monoclinic Sc6Sb5Se(010) surface (C2/m, No. 12), thickness t = 12.2 Å by HSE06 (remark: doubtful: it includes the strain energy of another functional's geometry) -> surface formation energy 1.13 J m⁻²
orthorhombic Cs2MnSe2 (Ibam, No. 72), Sb replacing Se (Sb_Se), 1 of 12 replaced by r2SCAN (remark: not the ground state) -> calculated widest DOS gap near the Fermi level EF 1.316 eV, calculated energy separation between the highest filled and lowest empty states 0.249 eV
rhombohedral AlB4P3As2 (R3m, No. 160), Sb replacing P (Sb_P) (site 1 of 3), 1 of 12 replaced by HSE06 (remark: doubtful: it includes the strain energy of another functional's geometry) -> substitution energy E_sub 1.64 eV
corundum-type Ti2O3 (R-3c), Cu substituting for Ti, 1 in 16 by HSE06 (remark: doubtful: it includes the strain energy of another functional's geometry) -> substitution energy E_sub 3.93 eV
tetragonal Pt4Ni5(100) surface (I4/mmm, No. 139), thickness t = 11.7 Å by HSEsol (remark: doubtful: the cells may be in different spin or electronic states, so their differences needn't come from the stated change) -> net magnetization 0.74 μB per atom
trigonal Cd5ZnS6 (P31m, No. 157) by DD-r²SCANH -> calculated widest DOS gap near the Fermi level EF 2.734 eV, calculated energy separation between the highest filled and lowest empty states 2.734 eV
CaYCuTe3 (P21/m) by PBEsol -> softest optical mode frequency at q = 0 (negative if unstable) 37.53 cm⁻¹
cubic Cs2KCrBr6(110) surface (Fm-3m, No. 225), thickness t = 11.8 Å by HSE12 -> maximum spin magnetic moment on a single atom 3.038 Bohr magnetons
Ti6VSb2 (P-62m), neutral Sb vacancy, 27-atom cell by optB86b-vdW -> N(E) within ~0.4 eV of EF 1.175 states/eV per atom
trigonal Ti3W3Al2C4 (P3m1, No. 156) by MVS -> N(E) within ~0.4 eV of EF 0.424 states/eV per atom
monoclinic CaGa4O7 (C2/c, No. 15), Cu replacing Ga (Cu_Ga) (site 2 of 2), 1 of 8 replaced by HSE06 -> unit cell dimension a 13.21 Å, cell length b 9.097 Å, length of lattice vector c 5.631 Å, ⟨d⟩ from the doped site to its 4 NNs 1.861 Å, atomic volume change ΔΩ/Ω0 0.237 %
Ba2SrCa (P4mm) by LDA -> N(E) within ~0.4 eV of EF 1.121 states/eV per atom
MgY2S3 (I4/mmm), (001) surface, 8.2 Å film by vdW-DF3-opt2 -> E_vac − EF 2.54 eV
cubic Cs2UBr6 (cesium hexabromouranate(IV)) (Fm-3m, No. 225), Gd replacing U (Gd_U), 1 of 4 replaced by PBEsol -> unit cell dimension a 11.00 Å, ⟨d⟩ from the doped site to its 6 NNs 2.792 Å, atomic volume change ΔΩ/Ω0 0.051 %
rhombohedral arsenic telluride, Ag replacing As (Ag_As), 1 of 14 replaced by mBEEF (remark: doubtful: it includes the strain energy of another functional's geometry) -> substitution energy E_sub 0.33 eV
orthorhombic ZnSnSCl2 (Cmcm, No. 63) by r²SCAN+rVV10 -> harmonic mean of the directional hole effective masses 1.764 mₑ
C14 Laves phase CaCd2 by r2SCAN -> average volume per atom 24.9 A^3/atom
rhombohedral Sn2In3AuS8 (R3m, No. 160) by HSE06 -> N(E) within ~0.4 eV of EF 0.054 states/eV per atom
tetragonal MgSc4Al5(101) surface (P4/mmm, No. 123), thickness t = 9.3 Å by SOGGA -> E_vac − EF 3.62 eV
Sr2Au3Al6 (P-62m), (10-10) surface, 6.9 Å film by HSE06 (remark: doubtful: it includes the strain energy of another functional's geometry) -> surface formation energy 0.99 J m⁻²
vacancy-ordered layered perovskite cesium bismuth bromide, I replacing Br (I_Br) (next to 1 Bi), 1 of 18 replaced by PBEsol -> substitution energy E_sub 0.36 eV
tetragonal MnFeNi14 (P4/mmm, No. 123), neutral Mn on the Ni site (Mn_Ni) (site 2 of 5), 32-atom simulation cell, with respect to the elemental phases by PBEsol -> formation energy -0.35 eV
orthorhombic Fe5Ni6Ge(001) surface (Immm, No. 71), thickness t = 15.7 Å by PBEsol (remark: doubtful) -> spin polarization ratio near the Fermi energy -42.32 %
monoclinic InAl3AsSb3(010) surface (Cm, No. 8), thickness t = 8.7 Å by HSE06 -> mean nearest-neighbor separation 2.579 Å, distance between the top and bottom atomic planes of the slab 7.516 Å, shortest interatomic contact 2.436 Å
Ni2Se3 (R-3c), (10-11) surface, 7.5 Å film by AM05 -> N(E) within ~0.2 eV of EF 0.736 states/eV per atom
rhombohedral BaRh2Sb(11-20) surface (R-3m, No. 166), thickness t = 9.0 Å by r2SCAN -> mean nearest-neighbor separation 2.754 Å, distance between the top and bottom atomic planes of the slab 6.964 Å, shortest interatomic contact 2.582 Å
cubic TiNb3(110) surface (Fm-3m, No. 225), thickness t = 13.8 Å by HSE06 -> N(E) within ~0.2 eV of EF 1.204 states/eV per atom
tetragonal PtAuAgZn (P4mm, No. 99) by r2SCAN -> unit cell dimension a 2.886 Å, length of lattice vector c 7.588 Å, density ρ 14.85 g/cm3, mean nearest-neighbor separation 2.704 Å, shortest interatomic contact 2.592 Å
rhombohedral TiCoAl2(11-20) surface (R-3m, No. 166), thickness t = 6.9 Å by PBEsol -> net magnetization 0.35 μB per atom
monoclinic NiRh7Pd2 (C2, No. 5) by MACE-MPA-0 (machine-learned potential) -> isotropic aggregate VS 3.027 km/s, ΘD (elastic) 416.4 K
orthorhombic LaCuO3 (Ama2, No. 40) by MACE-MPA-0 (machine-learned potential) -> average volume per atom 14.3 A^3/atom [lab value: LaCuO3 (P4/mmm): volume 11.59 Å³/atom (diffraction)]
infinite-layer SrCuO2 (P4/mmm, No. 123), Al replacing Cu (Al_Cu), 25% Al doping by HSE06 (remark: doubtful: the average over energy may be far from the value at the Fermi level itself, and can even change the other way) -> N(E) within ~0.4 eV of EF 0.022 states/eV per atom